Simulation summary

r²SCAN+rVV10 run on monoclinic PtSnTiSe6 [#8] (remark: doubtful) finished: electron effective mass = 1.36 m₀
HSE06 hybrid DFT run on tetragonal AlInB2P4 [#121] finished: electron effective mass = 0.45 m₀
rVV10 run on orthorhombic AuC2N3 [#63] finished: electron effective mass = 0.28 m₀
GGA-PBEsol run on tetragonal Mg4BeSe5 [#82] finished: electron effective mass = 0.19 m₀
TASK run on trigonal InSbS3 [#156], on the lattice of InSbSe3 finished: electron effective mass = 0.33 m₀
r2SCAN meta-GGA run on trigonal GaInP2 [#156], +1.5% biaxial strain in the (0001) plane finished: electron effective mass = 0.11 m₀ [observed: GaInP2 (alloy, F-43m): electron mass 0.092 m_e (film, optically detected cyclotron resonance)]
AM05 run on rhombohedral Sc4Sr2BaO9 [#166] finished: electron effective mass = 0.60 m₀
DFT-LDA run on monoclinic Pb2BaCs2Te4 [#12], +3.6% shear strain between [001] and [010] finished: electron effective mass = 0.26 m₀
rev-vdW-DF2 run on monoclinic C6NH6Br3 [#11] (remark: doubtful) finished: electron effective mass = 2.32 m₀
HSE06 hybrid DFT run on LaTaN2O [Fmmm], +0.75% biaxial strain in the (001) plane (remark: doubtful) finished: electron effective mass = 0.36 m₀
DFT-LDA run on LaScH2ClI3 [P3m1] finished: electron effective mass = 1.77 m₀
r2SCAN meta-GGA run on monoclinic Cd4S2SeTe [#5] finished: electron effective mass = 0.11 m₀
r²SCAN+D3(BJ) run on C12Cl8N4Se2 [C2/m] (remark: doubtful: the gap is so narrow that the bands may be inverted) finished: electron effective mass = 7.96 m₀
vdW-DF-cx run on monoclinic SnC2O4 [#15], -0.5% biaxial strain in the (001) plane (remark: doubtful) finished: electron effective mass = 3.75 m₀
GGA-PBEsol run on Ba2ScBiHf2O9 [Cmmm] finished: electron effective mass = 0.65 m₀
TASK run on orthorhombic Al4GaAsSb4 [#44], at 1 GPa (remark: doubtful) finished: electron effective mass = 0.20 m₀
r2SCAN meta-GGA run on orthorhombic Sr4SeTe3 [#65] (remark: doubtful) finished: electron effective mass = 0.36 m₀
GGA-PBEsol run on orthorhombic HgCd3Te4 [#42], +0.75% uniaxial strain along [110] (remark: doubtful: it relaxed to a cell whose proportions differ from the given one's by over 8%) finished: electron effective mass = 0.02 m₀
r2SCAN meta-GGA run on SnGe3Se3Te [Pm] (remark: doubtful) finished: electron effective mass = 0.50 m₀
GGA-PBEsol run on monoclinic AlIn4P3SbAs [#9], P1 order with 100% unlike pairs finished: electron effective mass = 0.04 m₀
r²SCAN+D3(BJ) run on orthorhombic CCl2F2 [#43], at 3 GPa finished: electron effective mass = 2.17 m₀
optB88-vdW run on monoclinic C10H6O6 [#15] finished: electron effective mass = 3.53 m₀
DFT-LDA run on Sb4TeSe3Br4 [P3m1] finished: electron effective mass = 0.54 m₀
r2SCAN meta-GGA run on MgHg2Be2Te5 [R3m], at 3 GPa finished: electron effective mass = 0.13 m₀